DFT results

crystal	symmetry	case	method	volume [Å³ per atom]	lab value
SrMgSi₃	I4̄m2, #119	-	PET-MAD-S 1.6 (machine-learned potential)	20.8	-
MgCd2SeTe2	Cm	at 2 GPa	r²SCAN	31.0	-
ordered Mg₀.₂Cd₀.₈Se	R3m, #160	ε_biax = -2.4% in the (0001) plane	PBEsol	27.0	-
AgAlSe₂	P3m1, #156	ε_biax = -0.5% in the (0001) plane	PET-OMat-S (machine-learned potential)	21.8	unstrained AgAlSe2 (I-42d): volume 23.83 Å³/atom (diffraction)
PtCuPTe2	Cmc21	-	PET-OMAD-S (machine-learned potential)	21.4	-
CaGa₂Sb₂O₇	R32, #155	-	OFR2	15.7	-
LaRu₂AsP	I4mm, #107	-	SCAN	18.2	-
Rb₂NaP	P6₃/mmc, #194	-	r²SCAN	33.9	-
Hf₅Hg	P4/mmm, #123	-	HSE06	22.3	-
Zr₂SSe₂Te	Pm, #6	-	r2SCAN+D3(BJ)	26.7	-
Zr4Si4Se3S	I4mm	-	PET-OMAD-S (machine-learned potential)	17.6	-
D022 NbAl₃	I4/mmm, #139	ε_biax = -1.6% in the (110) plane	optB88-vdW	15.7	-
Ga₃B₂NAs₄	R3m, #160	-	SOGGA	16.4	-
CoTeI	Pmmn, #59	+0.8% axial strain in the [100] direction	rVV10	27.1	-
SrCa2N2	P-3m1	-	LDA	17.5	-
Ag₂CrO₂	P3̄m1, #164	-	r2SCAN+rVV10	12.8	-
GdYMn₂Fe₂Si₄	C222, #21	-	SevenNet-l3i5 (machine-learned potential)	15.5	-
Ti₃Cu₄Sn₂	P6̄2m, #189	-	optB88-vdW	16.2	-
SrRu₂Si₂	I4/mmm, #139	-	r2SCAN+D3(BJ)	17.9	-
zinc blende CdTe	-	+1% axial strain in the [001] direction	LDA	33.3	unstrained CdTe (F-43m): volume 34.01 Å³/atom (diffraction)
Ti₂Sn	P6₃/mmc, #194	-	PBEsol	17.7	volume 17.81 Å³/atom (diffraction)
Zn4Se3SF4	P1	-	r²SCAN	20.7	-
AlNbPt₂	P4/mmm, #123	-	LDA	14.7	-
Ba4N2FI	R-3m	-	r2SCAN+SOC	27.2	-